{"formula": "Li5Ni5O12Sn2", "sg": "C2, #5", "xc": "DFT (r2SCAN)", "largest atomic spin magnetic moment [μB]": 1.640}
{"formula": "AlBi2FeO6", "sg": "R3, #146", "case": "-1.2% uniaxial strain along [1-100]", "xc": "hybrid DFT (HSE06)", "remark": "not the ground state", "largest atomic spin magnetic moment [μB]": 4.195}
{"formula": "F6GaHgMn", "sg": "P321, #150", "xc": "DFT (r2SCAN)", "largest atomic spin magnetic moment [μB]": 4.640}
{"formula": "BiCaFeO6Pb", "sg": "F-43m, #216", "xc": "AM05+U", "largest atomic spin magnetic moment [μB]": 3.532}
{"formula": "rhombohedral BiFeO3", "sg": "R3c, #161", "case": "at 6 GPa", "xc": "DFT (PBE)", "largest atomic spin magnetic moment [μB]": 3.652, "expt.": "BiFeO3 (R3c): ordered moment 3.9 μB (for Fe, give or take 0.2, including the spin that spreads onto neighbouring oxygen, at 5 K, by inelastic neutron scattering, on a single crystal)"}
{"formula": "CaF4Mn", "sg": "I4/mcm, #140", "case": "+2.4% biaxial strain in the (001) plane", "xc": "r²SCANh", "largest atomic spin magnetic moment [μB]": 4.236}
{"formula": "Cr4K2O9", "sg": "P42/m, #84", "xc": "PBE+U", "largest atomic spin magnetic moment [μB]": 2.130}
{"formula": "FeO3P", "sg": "P4mm, #99", "case": "at 5 GPa", "xc": "LDA+U", "largest atomic spin magnetic moment [μB]": 3.970}
{"formula": "MoO10V2W", "sg": "P-4, #81", "case": "+2% uniaxial strain along [100], other dimensions held", "xc": "DFT (PBEsol)", "largest atomic spin magnetic moment [μB]": 0.553, "strain energy [meV/atom]": 1.347, "longitudinal stress in uniaxial tension (+) or compression (−) [GPa]": 2.213}
{"formula": "As3FeNaO9", "sg": "P-6c2, #188", "xc": "DFT (r2SCAN)", "largest atomic spin magnetic moment [μB]": 3.710}
{"formula": "BiMn2InO6", "sg": "R3", "xc": "DFT (r2SCAN)", "largest atomic spin magnetic moment [μB]": 4.077}
{"formula": "ilmenite-type MnO3Sn", "sg": "R-3, #148", "case": "+2.25% shear strain between [11-20] and [0001]", "xc": "DFT (PBEsol)", "remark": "not the ground state", "largest atomic spin magnetic moment [μB]": 4.435, "strain energy [meV/atom]": 0.710, "stress in shear [GPa]": 0.845}